{"compound": "MnTmGe", "space_group": "#62", "method": "r²SCAN", "bulk elastic modulus [GPa]": 87}
{"compound": "SnFeLaSrO6", "space_group": "#7", "method": "r²SCAN+U", "bulk elastic modulus [GPa]": 168}
{"compound": "Sc8C2N3", "space_group": "#12", "method": "r²SCAN", "bulk elastic modulus [GPa]": 130}
{"compound": "Li4Co3Sb5O16", "space_group": "Cm", "method": "r²SCAN+U+rVV10", "bulk elastic modulus [GPa]": 90}
{"compound": "Ga2ZnTeS3", "space_group": "#10", "method": "r²SCAN+rVV10", "bulk elastic modulus [GPa]": 40}
{"compound": "NiMo9Si6", "space_group": "#8", "method": "r²SCAN+rVV10", "bulk elastic modulus [GPa]": 250}
{"compound": "InMg2AgS4", "space_group": "#8", "method": "r²SCAN", "bulk elastic modulus [GPa]": 55}
{"compound": "K2Se5", "space_group": "P212121", "method": "r²SCAN+rVV10", "bulk elastic modulus [GPa]": 18}
{"compound": "CoFe6Si", "space_group": "#123", "method": "r²SCAN", "bulk elastic modulus [GPa]": 183}
{"compound": "Re5Ta4Hf", "space_group": "#123", "method": "r²SCAN", "bulk elastic modulus [GPa]": 278}
{"compound": "Ga12Ru", "space_group": "#229", "method": "r²SCAN", "bulk elastic modulus [GPa]": 89}
{"compound": "AgCdTe4", "space_group": "P21/c", "method": "r²SCAN", "bulk elastic modulus [GPa]": 44}
{"compound": "InSbTe3", "space_group": "#11", "method": "r²SCAN+rVV10", "bulk elastic modulus [GPa]": 30}
{"compound": "rhombohedral Sb2Te3", "expt.": "bulk modulus 40 GPa (equation of state with B' = 4.0)", "method": "r²SCAN+rVV10", "bulk elastic modulus [GPa]": 31}
{"compound": "Nb4GeC2", "space_group": "#63", "method": "r²SCAN", "bulk elastic modulus [GPa]": 233}
{"compound": "neltnerite (Mn6CaSiO12)", "method": "r²SCAN+U", "bulk elastic modulus [GPa]": 181}
{"compound": "Rh3Ti4", "space_group": "#148", "method": "r²SCAN", "bulk elastic modulus [GPa]": 190}
{"compound": "GaInTeO6", "space_group": "#150", "method": "r²SCAN", "bulk elastic modulus [GPa]": 181}
{"compound": "CuGd3O6", "space_group": "#2", "method": "r²SCAN+U", "bulk elastic modulus [GPa]": 141}
{"compound": "MnLa3LiO7", "space_group": "#11", "method": "r²SCAN", "bulk elastic modulus [GPa]": 128}
{"compound": "pyrite-type RhTe2", "method": "r²SCAN", "bulk elastic modulus [GPa]": 103}
{"compound": "Al2MgSiN4", "space_group": "#121", "method": "r²SCAN+rVV10", "bulk elastic modulus [GPa]": 204}
{"compound": "Sr2PtGa", "space_group": "Amm2", "method": "r²SCAN", "bulk elastic modulus [GPa]": 40}
{"compound": "Si2Se3", "space_group": "#62", "method": "r²SCAN+rVV10", "bulk elastic modulus [GPa]": 27}